Computed values

Na2Nb4O11 (#8)
functional: DFT-r2SCAN
ΔHf: -2.78 eV/atom

Zr6PtBi2 (#189)
functional: DFT-r2SCAN
magnetization M: 0.00 Bohr magnetons per atom

ScRh6SiP3 (#174)
functional: DFT-r2SCAN
integrated solar absorptance A_sol of an optically flat surface: 48 %
−ε′/ε″ (450 nm): 0.00
reflectivity at 450 nm: 47 %
absolute reflectance anisotropy between polarizations at 450 nm: 9 points

ZnGa2SiP4 (#121)
functional: r2SCAN+rVV10
volume per atom: 19.4 Å³/atom

Cs3PdH4F (#123)
functional: r2SCAN+rVV10
volume per atom: 21.7 Å³/atom

Lu6YOs3 (#51), no spin
functional: DFT-r2SCAN
ρ: 11.80 g cm⁻³
cohesive energy Ec: 5.74 eV/atom
DOS(EF): 0.464 per eV per atom

BaTlPb (P3m1)
functional: DFT-PBEsol
magnetization M: 0.00 Bohr magnetons per atom

LaH2S2Cl (#11)
functional: DFT-r2SCAN
ρ: 3.37 g cm⁻³
energy relative to competing phases: -7 meV per atom
cohesive energy Ec: 4.06 eV/atom

TlSbSe2 (#15)
functional: DFT-r2SCAN
mh* along the heaviest direction: 4.48 mₑ
VB1–VB2 splitting at the VBM: 0.22 eV
minimum CB to CB+1 separation ΔE_min around the CBM: 0.84 eV
smallest energy separation to the next band among states near the valence band maximum: 0.00 eV
maximum electron or hole effective mass over all directions: 4.48 mₑ

12R-lead diiodide
functional: r2SCAN+rVV10
volume per atom: 42.4 Å³/atom
observed: volume = 41.84 Å³/atom (diffraction)

K3H5P4O14 (#15)
functional: DFT-HSE06
calculated energy band gap: 7.35 eV

K2AlSi (#129)
functional: DFT-r2SCAN
ΔHf: -0.08 eV/atom